Calculated properties

Crystal & Space group & System & Theory & Remark & Result & lab value \\
\hline
Ni$_{3}$Pd$_{3}$InSn & Pm & - & DFT-PBEsol & - & density of states within about 0.2 eV of the Fermi energy 0.793 states/eV per atom & - \\
TlCuO2 & P63/mmc & +3% biaxial strain in the (0001) plane & OFR2 & doubtful: the average over energy may be far from the value at the Fermi level itself, and can even change the other way & density of states within about 0.2 eV of the Fermi energy 0.708 states/eV per atom & - \\
Mg$_{3}$Y$_{3}$Au$_{2}$Cu & P$\bar{6}$2m & -2.4% equibiaxial strain in (11$\bar{2}$0) & DFT (r2SCAN) & - & density of states within about 0.2 eV of the Fermi energy 0.711 states/eV per atom; E$_{strain}$ 8.614 meV atom⁻¹; avg. in-plane stress (+ = tension) -2.648 GPa & - \\
RuRe$_{3}$ & P2$_{1}$/m & - & DFT-PBEsol & - & density of states within about 0.2 eV of the Fermi energy 0.887 states/eV per atom & - \\
NiAu & Pm$\bar{3}$m & - & DFT-PBEsol & - & density of states within about 0.2 eV of the Fermi energy 1.289 states/eV per atom; average Fermi velocity 2.458 10⁵ m/s & - \\
PdTaF$_{6}$ & C2/m & - & r2SCAN+rVV10 & - & density of states within about 0.2 eV of the Fermi energy 0.575 states/eV per atom & - \\
Sb$_{3}$Te$_{2}$S$_{2}$ & C2/m & - & N12 & - & density of states within about 0.2 eV of the Fermi energy 0.435 states/eV per atom & - \\
ordered Ag$_{2}$Ga$_{2.5}$Al$_{0.5}$ & P4/mmm & - & MS-B86bl & doubtful & density of states within about 0.2 eV of the Fermi energy 0.291 states/eV per atom & - \\
Zr$_{8}$Rh & I4/mmm & - & BEEF-vdW & doubtful & density of states within about 0.2 eV of the Fermi energy 1.473 states/eV per atom & - \\
Ta5W3 & R32 & +2% uniaxial strain along [0001] & OFR2 & - & density of states within about 0.2 eV of the Fermi energy 1.072 states/eV per atom & - \\
Ta$_{3}$Fe & Pm$\bar{3}$n & - & OFR2 & - & density of states within about 0.2 eV of the Fermi energy 0.719 states/eV per atom & - \\
TiMoPt4Ag2 & P-4m2 & on the lattice of TiMoCo4Ag2 & HISS & - & density of states within about 0.2 eV of the Fermi energy 0.464 states/eV per atom & - \\
ScNbRuIn & P4mm & -0.8% [100] uniaxial strain & DFT (r2SCAN) & - & density of states within about 0.2 eV of the Fermi energy 0.756 states/eV per atom; average Fermi velocity 2.432 10⁵ m/s; E$_{strain}$ 0.849 meV atom⁻¹; longitudinal stress in uniaxial tension (+) or compression (−) -1.678 GPa & - \\
tetracobalt nitride (Co$_{4}$N) & Pm$\bar{3}$m & at a pressure of 4 GPa & DFT (LDA) & - & density of states within about 0.2 eV of the Fermi energy 1.428 states/eV per atom; spin polarization near E$_{F}$ -73.50 %; maximum atom-resolved spin moment 1.839 μ_B & Co4N (Pm-3m): ordered moment 1.48 μB (film, for Co, 300 K, XMCD) \\
Co$_{3}$Si & P6$_{3}$/mmc & -3% [1$\bar{1}$00] uniaxial strain & DFT (r2SCAN) & - & density of states within about 0.2 eV of the Fermi energy 0.905 states/eV per atom; E$_{strain}$ 11.89 meV atom⁻¹; longitudinal stress in uniaxial tension (+) or compression (−) -12.63 GPa & - \\
Cu2SiS4 & I-42m & on the lattice of Cu2SiSe4 & DFT-PBEsol & - & density of states within about 0.2 eV of the Fermi energy 1.012 states/eV per atom & - \\
Ti$_{2}$MoRh & Fm$\bar{3}$m & cell parameters taken from Ti$_{2}$MoCo & OFR2 & - & density of states within about 0.2 eV of the Fermi energy 0.852 states/eV per atom; average Fermi velocity 3.685 10⁵ m/s & - \\
V$_{2}$Sn & I4/mmm & +4.5% equibiaxial strain in (001) & TPSS & - & density of states within about 0.2 eV of the Fermi energy 0.595 states/eV per atom; average Fermi velocity 3.009 10⁵ m/s & - \\
TiPd$_{3}$ & Pmmn & +3% equibiaxial strain in (001) & DFT (r2SCAN) & doubtful: the average over energy may be far from the value at the Fermi level itself, and can even change the other way & density of states within about 0.2 eV of the Fermi energy 0.525 states/eV per atom & - \\
Cu3AgSn5 & I-4m2 & - & SCAN & doubtful & density of states within about 0.2 eV of the Fermi energy 0.337 states/eV per atom & - \\
Ti3Ru4 & I4/mmm & - & PBEsol+SOC & - & density of states within about 0.2 eV of the Fermi energy 1.102 states/eV per atom & - \\
Fe$_{3}$Co$_{2}$PtNi$_{2}$ & Fmmm & - & DFT (r2SCAN) & doubtful: it relaxed to a cell whose proportions differ from the given one's by over 8% & density of states within about 0.2 eV of the Fermi energy 0.559 states/eV per atom; spin polarization near E$_{F}$ -54.69 %; Hill shear modulus 81.60 GPa; Young's modulus (Voigt–Reuss–Hill average) 215.4 GPa; maximum atom-resolved spin moment 3.133 μ_B; Poisson's ratio (Hill) 0.320 & - \\
V$_{4}$MnRu & P4/mmm & +4.5% shear, axes [100] and [001] & SCAN & - & density of states within about 0.2 eV of the Fermi energy 0.564 states/eV per atom & - \\
D03 Ni$_{3}$Sn & - & - & r2SCAN-L & - & density of states within about 0.2 eV of the Fermi energy 0.708 states/eV per atom; average Fermi velocity 4.628 10⁵ m/s & - \\